Computed values

* ordered Ga0.4Al0.6As (R3m): DFT-PBEsol bulk modulus K 71 GPa
* GaSb: DFT (LDA) bulk modulus K 56 GPa; vs observed: bulk modulus 56.4 GPa (at 298 K, from ultrasonic wave velocities)
* Co6Ge3Si3Zr (P-6m2): MACE-MPA-0 (machine-learned potential) bulk modulus K 190 GPa
* CsCl-type HgLa: PET-MAD-S 1.6 (machine-learned potential) bulk modulus K 51 GPa